formula; space group; system; functional; remark; result; experiment
AuInSn3; Cc, #9; biaxially strained by +0.5% in the (100) plane; DFT (PBE); -; "length of lattice vector a 12.14 Å; lattice parameter b 6.755 Å; unit-cell edge length c 6.425 Å; crystallographic density Dx 8.421 g/cc; average nearest-neighbor distance ⟨dNN⟩ 2.906 Å; shortest Au–neighbor distance in the first coordination shell 2.892 Å"; -
W2S3Se; P3m1, #156; biaxially strained by +2.4% in the (0001) plane; PBE+D3(BJ); -; "length of lattice vector a 3.261 Å; unit-cell edge length c 12.20 Å; crystallographic density Dx 8.026 g/cc; average nearest-neighbor distance ⟨dNN⟩ 2.446 Å; shortest Se–neighbor distance in the first coordination shell 2.540 Å; maximum first-shell Se–neighbour separation r_max 2.540 Å"; -
Ru7Ni3; Amm2, #38; biaxially strained by -1.6% in the (100) plane; DFT (PBE); -; "length of lattice vector a 4.289 Å; lattice parameter b 2.647 Å; unit-cell edge length c 22.38 Å; crystallographic density Dx 11.55 g/cc; average nearest-neighbor distance ⟨dNN⟩ 2.550 Å; shortest Ni–neighbor distance in the first coordination shell 2.454 Å"; -
TaNbW2S4Se4; P-6m2, #187; -; PBE+D3(BJ); -; "length of lattice vector a 3.290 Å; unit-cell edge length c 24.65 Å; crystallographic density Dx 7.802 g/cc; average nearest-neighbor distance ⟨dNN⟩ 2.500 Å; shortest Se–neighbor distance in the first coordination shell 2.535 Å; maximum first-shell Se–neighbour separation r_max 2.537 Å"; -
W3Mo2N5; Cm, #8; biaxially strained by +1% in the (100) plane; r2SCAN meta-GGA; -; "length of lattice vector a 7.498 Å; lattice parameter b 2.888 Å; unit-cell edge length c 10.06 Å; crystallographic density Dx 13.15 g/cc; average nearest-neighbor distance ⟨dNN⟩ 2.144 Å; shortest N–neighbor distance in the first coordination shell 2.134 Å"; -
cubic CaVO3; Pm-3m, #221; pressurized to 3 GPa; DFT (PBE); -; "length of lattice vector a 3.784 Å; crystallographic density Dx 4.259 g/cc; average nearest-neighbor distance ⟨dNN⟩ 2.049 Å; shortest V–neighbor distance in the first coordination shell 1.892 Å; maximum first-shell V–neighbour separation r_max 1.892 Å; volume change -1.530 %"; "CaVO3 (cubic perovskite, Pm-3m) at ambient pressure: a = 3.76 Å; CaVO3 (perovskite type, Pnma) at ambient pressure: density 4.291 g/cm³ (X-ray cell volume)"
W3VS8; P-6m2, #187; -; PBE+D3(BJ); -; "length of lattice vector a 3.151 Å; unit-cell edge length c 23.96 Å; crystallographic density Dx 6.924 g/cc; average nearest-neighbor distance ⟨dNN⟩ 2.391 Å; shortest V–neighbor distance in the first coordination shell 2.344 Å; maximum first-shell V–neighbour separation r_max 2.344 Å"; -
TiPtSe2Te2; P-3m1; at 1 GPa; rev-vdW-DF2; -; "length of lattice vector a 3.806 Å; unit-cell edge length c 11.23 Å; crystallographic density Dx 7.734 g/cc; average nearest-neighbor distance ⟨dNN⟩ 2.643 Å; shortest Te–neighbor distance in the first coordination shell 2.664 Å; maximum first-shell Te–neighbour separation r_max 2.664 Å"; -
MgO; Fm-3m; +1% uniaxial strain along [111]; DFT (PBEsol); -; "length of lattice vector a 4.220 Å; crystallographic density Dx 3.563 g/cc; average nearest-neighbor distance ⟨dNN⟩ 2.110 Å; shortest Mg–neighbor distance in the first coordination shell 2.110 Å; maximum first-shell Mg–neighbour separation r_max 2.110 Å; average transverse strain -0.144 %"; "unstrained MgO (periclase, Fm-3m): density 3.6 g/cm³ (specific gravity); unstrained MgO (rock salt, Fm-3m): a = 4.203 Å (298 K)"
BeCd4Zn3Te8; Pm, #6; biaxially strained by +1% in the (100) plane; DFT-LDA; -; "length of lattice vector a 7.461 Å; lattice parameter b 4.362 Å; unit-cell edge length c 14.43 Å; crystallographic density Dx 5.924 g/cc; average nearest-neighbor distance ⟨dNN⟩ 2.608 Å; shortest Zn–neighbor distance in the first coordination shell 2.579 Å"; -
K2PbCuCl6; Fm-3m, #225; pressurized to 0.5 GPa; r2SCAN meta-GGA; -; "length of lattice vector a 10.28 Å; crystallographic density Dx 3.439 g/cc; average nearest-neighbor distance ⟨dNN⟩ 2.687 Å; shortest Cu–neighbor distance in the first coordination shell 2.410 Å; maximum first-shell Cu–neighbour separation r_max 2.410 Å; volume change -1.416 %"; -
NbCl4; C2/m; at 0.5 GPa; PBE+D3(BJ); -; "length of lattice vector a 11.58 Å; lattice parameter b 6.776 Å; unit-cell edge length c 8.108 Å; crystallographic density Dx 3.292 g/cc; average nearest-neighbor distance ⟨dNN⟩ 2.374 Å; shortest Cl–neighbor distance in the first coordination shell 2.306 Å"; "NbCl4 (C2/m): b = 6.838 Å (powder X-ray diffraction, on the paper's own axes); NbCl4 (monoclinic, C2/m) at ambient pressure: density 3.2 g/cm³ (298 K)"
Ga3P2As; P3m1; -; r2SCAN meta-GGA; -; "length of lattice vector a 3.905 Å; unit-cell edge length c 9.566 Å; crystallographic density Dx 4.549 g/cc; average nearest-neighbor distance ⟨dNN⟩ 2.373 Å"; -
Sn2S3Se; P3m1, #156; biaxially strained by -1.2% in the (0001) plane; PBE+D3(BJ); -; "length of lattice vector a 3.663 Å; unit-cell edge length c 11.89 Å; crystallographic density Dx 4.957 g/cc; average nearest-neighbor distance ⟨dNN⟩ 2.599 Å; shortest S–neighbor distance in the first coordination shell 2.579 Å; maximum first-shell S–neighbour separation r_max 2.587 Å"; -
Cu2SSe; P3m1; -1.5% biaxial strain in the (0001) plane; DFT-LDA; -; "length of lattice vector a 3.728 Å; unit-cell edge length c 16.79 Å; crystallographic density Dx 5.870 g/cc; average nearest-neighbor distance ⟨dNN⟩ 2.234 Å; shortest Cu–neighbor distance in the first coordination shell 2.184 Å; maximum first-shell Cu–neighbour separation r_max 2.330 Å"; -
gallium selenide; -; 2D sheet; DFT (PBEsol); -; "length of lattice vector a 3.753 Å; average nearest-neighbor distance ⟨dNN⟩ 2.455 Å; distance between the outermost atomic planes 4.811 Å"; -
trigonal tellurium; -; pressurized to 4 GPa; PBE+D3(BJ); -; "length of lattice vector a 4.126 Å; unit-cell edge length c 5.970 Å; crystallographic density Dx 7.221 g/cc; average nearest-neighbor distance ⟨dNN⟩ 2.920 Å; shortest Te–neighbor distance in the first coordination shell 2.920 Å; maximum first-shell Te–neighbour separation r_max 2.920 Å"; "Te (P3221) at ambient pressure: a = 4.456, c = 5.928 Å (293 K, selected value from a critical compilation); Te (hexagonal-rhombohedral, metallic, P3121) at ambient pressure: density 6.24 g/cm³"
tricalcium tungstate; R-3, #148; biaxially strained by +2% in the (0001) plane; r2SCAN meta-GGA; -; "length of lattice vector a 9.577 Å; unit-cell edge length c 10.77 Å; crystallographic density Dx 4.661 g/cc; average nearest-neighbor distance ⟨dNN⟩ 2.049 Å; shortest W–neighbor distance in the first coordination shell 1.939 Å; maximum first-shell W–neighbour separation r_max 1.945 Å"; -
LiAuS2; C2/c; -; DFT (PBE); -; "length of lattice vector a 12.30 Å; lattice parameter b 4.359 Å; unit-cell edge length c 6.318 Å; crystallographic density Dx 5.472 g/cc; average nearest-neighbor distance ⟨dNN⟩ 2.399 Å"; -
In2Ga2PSbAs2; C2, #5; uniaxial strain ∥ [010]: +1%; DFT (PBE); -; "length of lattice vector a 13.28 Å; lattice parameter b 6.101 Å; unit-cell edge length c 6.022 Å; crystallographic density Dx 5.105 g/cc; average nearest-neighbor distance ⟨dNN⟩ 2.514 Å; shortest P–neighbor distance in the first coordination shell 2.410 Å"; -
Li3PS2Se2; Fmm2, #42; uniaxial strain ∥ [001]: -4.5%; DFT (PBE); -; "length of lattice vector a 9.022 Å; lattice parameter b 9.351 Å; unit-cell edge length c 8.080 Å; crystallographic density Dx 2.668 g/cc; average nearest-neighbor distance ⟨dNN⟩ 2.272 Å; shortest P–neighbor distance in the first coordination shell 2.070 Å"; -
In2PI; P-6m2, #187; pressurized to 4 GPa; rev-vdW-DF2; -; "length of lattice vector a 3.976 Å; unit-cell edge length c 17.48 Å; crystallographic density Dx 5.376 g/cc; average nearest-neighbor distance ⟨dNN⟩ 2.770 Å; shortest I–neighbor distance in the first coordination shell 3.047 Å; maximum first-shell I–neighbour separation r_max 3.047 Å"; -
MgCd2ZnTe4; Pm, #6; pressurized to 3 GPa; DFT (PBEsol); -; "length of lattice vector a 7.629 Å; lattice parameter b 4.410 Å; unit-cell edge length c 7.678 Å; crystallographic density Dx 5.629 g/cc; average nearest-neighbor distance ⟨dNN⟩ 2.662 Å"; -
CaAgCoAs2; I-4m2, #119; biaxially strained by -1.5% in the (110) plane; DFT (PBEsol); not the ground state; "length of lattice vector a 4.152 Å; unit-cell edge length c 10.42 Å; crystallographic density Dx 6.597 g/cc; average nearest-neighbor distance ⟨dNN⟩ 2.608 Å; shortest As–neighbor distance in the first coordination shell 2.473 Å; maximum first-shell As–neighbour separation r_max 2.523 Å"; -